## gaseous SiFCl3, name: trichlorofluorosilane
binary-encounter-Bethe (BEB) theory on G0W0 levels//ωB97X-D3(BJ) results
remark: not checked against measurements
electron-impact ionization rate coefficient (Maxwellian electrons, kT = 2 eV): 1.3e-16 m³/s
electron-impact ionization rate coefficient (Maxwellian electrons, kT = 3 eV): 1.5e-15 m³/s
electron-impact ionization rate coefficient (Maxwellian electrons, kT = 5 eV): 1.3e-14 m³/s
electron-impact ionization rate coefficient (Maxwellian electrons, kT = 10 eV): 7.8e-14 m³/s

## the reaction cyclo[CH2CH2CH2CH2CH2CH2CH2CH2]* → cyclo[CH2CH2CH2CH2CH2CH2CH2CH]* + H* on Pt(111)
RPBE//rev-vdW-DF2 results
remark: the reactant is unbound in this method, so this means little
activation barrier from the adsorbed reactant: 0.95 eV

## m-zirconium(IV) oxide, Sn_Zr, charge -1, spin 1/2, about C1 symmetry, nucleus: O with 3 Zr at 2.13 to 2.23 Å and 1 Sn at 2.34 Å, 2.34 Å from the atom with the most spin
DD-PBE0 on HSE06 geometries results
remark: this charge is never the stable one
isotropic ¹⁷O hyperfine coupling a: -48.7 MHz
axial ¹⁷O hyperfine coupling b (A∥ = a + 2b): -7.11 MHz
quadrupole coupling eQVzz/h of ¹⁷O: -1.06 MHz
net spin on the atom (in its Voronoi cell): 0.061 electrons

## InAlP2 (P-4m2), Ti on Al's site, with the pure elements as reservoirs
rev-vdW-DF2 with HSE06 band edges results
remark: not checked against measurements
formation energy with Fermi level in mid gap: 0.89 eV
most stable charge with Fermi level in mid gap: 0.00 e

## SiBr2CH3 surface species on a Mo5Si3(110) slab with silicon termination
rev-vdW-DF2 results
net Bader charge on the adsorbate: -0.30 e
work function change on adsorption (one adsorbate per 1.01 nm²): -0.04 eV
highest harmonic wavenumber of the adsorbate: 3024 cm-1

## 2H-MoSe2 (P63/mmc) with Sn on 4.17% of the Mo sites (6.7×10²⁰ cm⁻³), bulk layered crystal, periodic array of neutral dopants, at the undoped r2SCAN+rVV10 lattice, no spin-orbit coupling
TASK on r2SCAN+rVV10 geometries results
remark: not checked against measurements
shift of the valence band edge on doping (aligned at the host's cores): -0.079 eV
spectral weight kept by the valence band edge: 53 %
share of the valence band edge on Sn: 4.1 %
spin splitting of the valence band edge (minority minus majority): 0.135 eV
shift of the conduction band edge on doping (aligned at the host's cores): -0.016 eV
spectral weight kept by the conduction band edge: 77 %

## adsorbed Ta monomer at a type-B step (triangular microfacet) on Re(0001)
transition-state theory on PBEsol with r2SCAN+rVV10's prefactor results
remark: the same calculation in r2SCAN+rVV10 missed its lab check on barriers
rate per path of hopping along the step's foot (25 °C): 3.7e+06 s⁻¹
rate per path of hopping along the step's foot (100 °C): 5.2e+07 s⁻¹
rate per path of hopping along the step's foot (250 °C): 1.1e+09 s⁻¹
rate per path of hopping along the step's foot (400 °C): 5.6e+09 s⁻¹

## bond scission of adsorbed BH2Cl that gives BH2* and Cl* on rhodium (100)
RPBE//rev-vdW-DF2 results
remark: not checked against measurements
reaction energy (each species adsorbed separately): -1.02 eV

## Ni3Si (Pm-3m), Ti migration by the vacancy mechanism, on Ni's site, paired with a vacancy of Ni
PBEsol on r2SCAN geometries results
remark: the same calculation in r2SCAN missed its lab check; an upper bound
activation energy of diffusion at a fixed vacancy concentration: 0.95 eV

## interfacial Si dangling bond with two Si and one O neighbours at SiO2 on Si0.75Ge0.25(001) coherently strained to Si, 0.7 Å into the Si0.75Ge0.25 from interface 2, total charge 0, reaction: Si• + H2 → Si-H + H
r2SCAN+rVV10 results
remark: one path at one site in one model; the same calculation in HSE06 missed its lab check
reaction energy from separated reactants to separated products: 1.27 eV

## F-terminated bixbyite Y2O3(111) (fluorinated, 3.1 bridging F nm⁻²) with an additional 2.1 HF nm⁻² adsorbed, cell area 1.94 nm²
r2SCAN+rVV10 results
number of broken back bonds in the cell: 0

## CH2CN adsorbed on the Hf/N termination of HfN(100)
r2SCAN+rVV10//rev-vdW-DF2 results
remark: the same calculation in rev-vdW-DF2 missed its lab check
formation energy (against CH4(g), NH3(g) and H2(g)): 1.77 eV

## polar orthorhombic (Pca21) HfO2 with Y on 12.5% of the cation sites and W on 6.25% of the cation sites, stress-free, one quasi-random Hf26Y4W2O64 cell, uniform polarization reversal with oxygen crossing the cation planes, through Pbcm
LDA results
remark: not checked against measurements
switching barrier: 166.4 meV per formula unit
energy of the reversed state relative to the start, with the dopants left in place: 1.2 meV per formula unit
spontaneous polarization (half the charge switched along c): 69.7 μC/cm²

## pyridine adsorbed on Ge(110), with one H on each top Ge atom, molecularly adsorbed at 0.74 per nm²
r2SCAN+rVV10 results
shortest nonbonded distance from adsorbate N to surface Ge: 3.54 Å

## Ni2Si (dinickel silicide) (Pnma, no. 62)
RPBE on r2SCAN geometries results
energy of formation: -0.5 eV/atom
experiment: formation enthalpy = -141 kJ/mol (thermochemical value of Oelsen and Samson-Himmelstjerna)

## the gas-phase dissociation MgCp(CF3) → Mg(CF3) + Cp
r2SCAN-D4//ωB97X-D3(BJ) results
remark: not checked against measurements
bond dissociation energy at 0 K: 3.48 eV